First-principles data

DFT-r2SCAN predicts that Li5Ag5Cu2Se6 (No. 5) has a crystallographic density D_x of 5.69 g/cm^3 and a cohesive energy per atom of 3.15 eV/atom. DFT-r2SCAN gives TlCrS2 (R3m) a bulk modulus K of 64 GPa. DFT-HSE06 gives KAsSeS (No. 9) a calculated E_g^dir of 2.17 eV. vdW-DF3-opt2 gives ScHCl (No. 166) an IP of the freestanding monolayer of 4.01 eV, a vacuum potential step across an isolated monolayer of 0.00 eV, a calculated bandgap difference ΔE_g (isolated layer minus bulk crystal) of 0.00 eV, a net magnetic moment per unit area of a freestanding monolayer of 0 μB per nm² and an area-normalized exfoliation energy of 16.3 meV/Å^2. r2SCAN+D4 gives SbSBrCl6 (No. 42) an average volume per atom of 29.9 Å^3/atom. r2SCAN+rVV10 gives gamma-Nb4N3 (No. 139) an E_f of -1.20 eV/atom. DFT-r2SCAN gives LaRh2Ga2 (No. 129) an average volume per atom of 18.8 Å^3/atom. DFT-r2SCAN predicts that CsTi2Te3 (P4/mmm) (remark: the magnetic order is undecided) has a magnetic moment per atom of 0.50 μB per atom. DFT-r2SCAN predicts that K2Ag2F9 (No. 12) has an average volume per atom of 17.3 Å^3/atom. DFT-HSE06 predicts that potassium germanium chloride (No. 19) has a calculated E_g^dir of 4.19 eV. DFT-HSE06 predicts that Ba5Po3F4 (No. 123) has a calculated band-gap energy of 1.92 eV. DFT-PBE gives Zr3OS (No. 63) a crystallographic density D_x of 6.70 g/cm^3, a decomposition energy (negative if stable) of 113 meV atom⁻¹, a cohesive energy per atom of 6.59 eV/atom and a DOS at E_F of 0.50 per eV per atom. an optimally tuned hybrid with spin-orbit coupling predicts that Ca4SeS3 (No. 217) has a calculated band-gap energy of 3.99 eV. DFT-r2SCAN gives thorium dinitride (No. 139) an E_f of -1.24 eV/atom. DFT-r2SCAN predicts that CdPd(CN)6 (Fm-3m) has an average volume per atom of 23.6 Å^3/atom. r2SCAN+rVV10 predicts that Mn2PtTe3I2 (No. 194) has a crystallographic density D_x of 6.80 g/cm^3, a decomposition energy (negative if stable) of 25 meV atom⁻¹ and a cohesive energy per atom of 3.51 eV/atom. HSEsol predicts that RbKPdAs2 (Cmcm) has an E_f of -0.62 eV/atom. DFT-r2SCAN gives ZrTaIr6B2 (Fm-3m) a magnetic moment per atom of 0.04 μB per atom. DFT-r2SCAN gives HfOs2B2 (Fddd) an E_f of -0.34 eV/atom. r2SCAN+U predicts that Mn2(CO3)(SO3) (Pmc21) has an average volume per atom of 11.3 Å^3/atom. r2SCAN+D4 gives RhTi2Te4 (No. 164) a largest site-resolved magnetic moment of 0.23 μB, a saturation magnetization of 0.04 T, an abs((N_↑ − N_↓)/(N_↑ + N_↓)) at E_F of 0.0 % and an E(lowest non-FM order) − E(FM) of 1 meV per magnetic atom. DFT-r2SCAN predicts that TaVRu2 (No. 225) has a magnetic moment per atom of 0.00 μB per atom. DFT-r2SCAN gives YPtAl (No. 189) an E_f of -1.21 eV/atom. As measured, CsCuCl3 (P6122) has a volume of 26.94 Å³/atom (diffraction). r2SCAN+rVV10 gives CsCuCl3 (I4/mmm) an average volume per atom of 25.1 Å^3/atom.